r2SCAN run on PdAsPO6 (P312) finished: calculated least direct gap = 2.11 eV
HSE06 run on Ca4PNCl2 (R-3m) finished: calculated least direct gap = 2.11 eV
HSE06 run on SrCa2TeO6 (P2_1) finished: calculated least direct gap = 5.58 eV
HSE06 run on Cs2NaI (Fm-3m) finished: calculated least direct gap = 1.15 eV
HSE06 run on Zr(OH)4 (Cmmm) finished: calculated least direct gap = 4.58 eV
HSE06 run on RbCoF4 (P4/mmm) finished: calculated least direct gap = 4.38 eV, density = 3.82 g/cm³
HSE06 run on RbKNa4P2 (P4/mmm) finished: calculated least direct gap = 1.65 eV
r²SCAN+U+rVV10 run on grattarolaite (Fe3O3(PO4)) (R3m) finished: calculated least direct gap = 2.77 eV
HSE06 run on LiFeO2 (Pna21) finished: calculated least direct gap = 4.74 eV, density = 3.56 g/cm³ [lab value: LiFeO2 (cubic, Fm-3m): density 4.368 g/cm³ (single crystal)]
r²SCAN+U run on LiMgFeF6 (R3) finished: calculated least direct gap = 4.14 eV
r²SCAN0 run on InPS4 (I-4) finished: calculated least direct gap = 4.69 eV, density = 3.07 g/cm³ [lab value: band gap 3.44 eV, density 3.16 g/cm³ (tetragonal)]
HSE06 run on SrHfN2 (I4_1/amd) finished: calculated least direct gap = 0.89 eV, density = 8.46 g/cm³, energy above competing phases = 259 meV/atom
HSEsol run on LiBaYAs2 (I-4m2) finished: calculated least direct gap = 1.07 eV, density = 4.75 g/cm³, energy above competing phases = 160 meV/atom
vdW-DF-cx run on PbSbO2I (I4mm), NM calculation finished: calculated least direct gap = 1.87 eV [lab value: PbSbO2I (alloy, I4/mmm): band gap 2.48 eV (UV/Vis diffuse reflectance)]
HSEsol run on Hg3AsSe4Br (P6_3mc) finished: calculated least direct gap = 2.19 eV, calculated band gap with spin-orbit coupling = 1.91 eV, density = 7.24 g/cm³, energy above competing phases = -9 meV/atom [lab value: band gap 2.1 eV (optical absorption)]
HSE06 run on Mg5Fe2H12 (Cm) finished: calculated least direct gap = 2.41 eV